Calculated properties

## YHfGa6 (P4/mmm)
HSE06 results
volume: 18.1 Å³/atom

## AgCu (#123)
AM05 results
volume: 14.0 Å³/atom

## CsRb$_{3}$K$_{2}$As$_{2}$ (#156), uniaxially strained by +1% along [0001]
r²SCAN results
volume: 41.9 Å³/atom

## PdPtNi$_{2}$ (#123)
EAM (force field) results
volume: 12.8 Å³/atom

## ScZn$_{2}$Sb (#139)
r2SCAN+SOC results
volume: 19.4 Å³/atom

## Ti$_{2}$Zn$_{2}$InGa (#187)
PBEsol results
volume: 16.0 Å³/atom

## MoWSe$_{6}$ (#12)
r²SCAN results
volume: 22.2 Å³/atom

## SnZn$_{3}$Se$_{2}$Te$_{2}$ (#38)
LAK results
volume: 29.4 Å³/atom

## BaIn2TeSe3 (C2)
PBEsol results
volume: 31.8 Å³/atom

## AlB2-type ScZn$_{2}$, biaxially strained by -1% in the (0001) plane
LDA results
volume: 15.6 Å³/atom

## Ti$_{6}$Nb$_{2}$PdPt$_{3}$ (#107)
GAM results
volume: 16.5 Å³/atom

## HgSe (Pmmn)
PET-MAD-S 1.6 (machine-learned potential) results
volume: 31.9 Å³/atom
observed: HgSe (F-43m): volume 27.98 Å³/atom (diffraction)